Task: estimate the HSE06 result for LiSc2BiO6 (R3).
Answer: theoretical minimum direct band gap 4.028 eV and hole eff. mass (directional harmonic avg.) 1.897 m_e

Task: estimate the r²SCAN result for C10H16N2O2 (P-1) (at 1.5 GPa).
Answer: theoretical minimum direct band gap 3.281 eV

Task: estimate the HSE06 result for CaSc2O4 (Pnma) (at 10 GPa).
Answer: theoretical minimum direct band gap 5.198 eV

Q: What does r²SCANh give for Ba2CdSeO6 (Fm-3m)?
A: The theoretical minimum direct band gap is 1.482 eV.

Q: What does GLLB-SC give for ordered In0.4Ga0.6P (Cm) (uniaxial [010] strain of +2.4%, laterally clamped)?
A: The theoretical minimum direct band gap is 1.859 eV.
In the lab, In0.4Ga0.6P (alloy, F-43m) shows a band gap of 1.85 eV (approximate; 30-35 nm film made by In ion implantation of GaP(111) and annealing).

Q: What does HSE06 give for YLuTa2N4O2 (Fmm2) (on the lattice of LaLuTa2N4O2)?
A: The theoretical minimum direct band gap is 2.077 eV and the optical transition energy (median) is 5.691 eV.

Task: estimate the rSCAN result for In3Al3P4As2 (P3m1).
Answer: theoretical minimum direct band gap 1.458 eV

Q: What does PBEsol0 give for ferroelectric LiTaO3 (R3c) (+1.12% [0001]/[11-20] shear strain)?
A: The theoretical minimum direct band gap is 5.987 eV.
In experiments on unstrained LiTaO3 (R3c), the smallest direct gap is 4.9 eV (298 K).

Q: What does HSE03 give for Sr2ScTaO6 (P4/mmm) (on the lattice of Ba2ScTaO6)?
A: The theoretical minimum direct band gap is 2.702 eV.

Q: What does OFR2 give for 15R-SiC (R3m) (uniaxial [1-100] strain of +1.6%, laterally clamped)?
A: The theoretical minimum direct band gap is 3.247 eV.
Experimentally, unstrained SiC (cubic, F-43m) has a smallest direct gap of 6.0 eV (300 K).

Task: estimate the LDA result for CSe2 (Cmce) (at 4.5 GPa).
Answer: theoretical minimum direct band gap 1.225 eV

Q: What does GW (G0W0 from r²SCAN) give for Ag2AlGaS4 (I-42m)?
A: The theoretical minimum direct band gap is 2.378 eV.

Task: estimate the HSE06 result for In5AlP5Sb (Pmm2).
Answer: theoretical minimum direct band gap 0.975 eV

Q: What does ωB97X give for Mg3Cd2HgSe6 (P3m1) (at 4 GPa)?
A: The theoretical minimum direct band gap is 6.108 eV.

Task: estimate the r²SCANh result for BiPO4 (I41/a).
Answer: theoretical minimum direct band gap 5.049 eV

Task: estimate the PBEsol result for LiCu2SbS4 (I-42m) (remark: doubtful: the gap is so narrow that the bands may be crossed or inverted).
Answer: theoretical minimum direct band gap 0.121 eV

Task: estimate the DD-r²SCANH result for SiGeS4 (P-3m1).
Answer: theoretical minimum direct band gap 2.039 eV

Task: estimate the HSE06 result for TiMnO4 (P21/c) (+2% biaxial strain in the (001) plane).
Answer: theoretical minimum direct band gap 2.023 eV and maximum atom-resolved spin moment 2.914 μ_B

Task: estimate the GW (G0W0 from r²SCAN) result for LiAg2PSe4 (I-4) (fixed LiAg2SbSe4 cell).
Answer: theoretical minimum direct band gap 2.135 eV

Task: estimate the r²SCAN50 result for HgClI (P21/m).
Answer: theoretical minimum direct band gap 5.485 eV

Q: What does HSE06 give for rorisite (CaFCl) (P4/nmm) (-1.2% biaxial strain in the (001) plane)?
A: The theoretical minimum direct band gap is 7.300 eV.

Q: What does GW (G0W0 from PBEsol) give for ScInAl2N4 (P3m1) (uniaxial [0001] strain of -3%, laterally clamped)?
A: The theoretical minimum direct band gap is 3.045 eV.

Task: estimate the WC result for CdAuF5 (P-1).
Answer: theoretical minimum direct band gap 2.373 eV

Q: What does DD-RSH-CAM give for Ca3Al3Ge2NbO14 (P321)?
A: The theoretical minimum direct band gap is 7.483 eV.

Task: estimate the CAM-B3LYP result for CsK3Cl8F4 (I4/mmm).
Answer: theoretical minimum direct band gap 7.506 eV

Task: estimate the DD-r²SCANH result for LiBSe2 (I-42d).
Answer: theoretical minimum direct band gap 3.296 eV and optical transition energy (median) 7.330 eV

Task: estimate the rVV10 result for C3H3BrN2O3 (P21/m).
Answer: theoretical minimum direct band gap 2.866 eV

Q: What does HSE06 give for ZnN6 (C2) (-1% (001) biaxial strain)?
A: The theoretical minimum direct band gap is 5.141 eV, the hole eff. mass (directional harmonic avg.) is 1.768 m_e, the total energy per atom referenced to zero strain is 0.828 meV/atom and the average in-plane stress (tensile positive) is -0.456 GPa.

Q: What does LDA give for BiIn2YTe6 (Cm)?
A: The theoretical minimum direct band gap is 0.482 eV.

Q: What does r²SCAN+D3(BJ) give for wurtzite InSb (+3.38% [11-20]/[0001] shear strain) (remark: doubtful: the gap is so narrow that the bands may be crossed or inverted)?
A: The theoretical minimum direct band gap is 0.153 eV.
Experiment gives unstrained InSb (zincblende, F-43m) a band gap of 0.17 eV (300 K).

Q: What does HSE06 give for Na3ScCl6 (R-3) (fixed Na3LuCl6 cell)?
A: The theoretical minimum direct band gap is 5.858 eV.

Q: What does HSE06 give for stannite Cu2ZnGeSe4 (I-42m)?
A: The theoretical minimum direct band gap is 0.822 eV.
Experiment gives Cu2ZnGeSe4 (I-4) a band gap of 1.38 eV (powder, diffuse reflectance).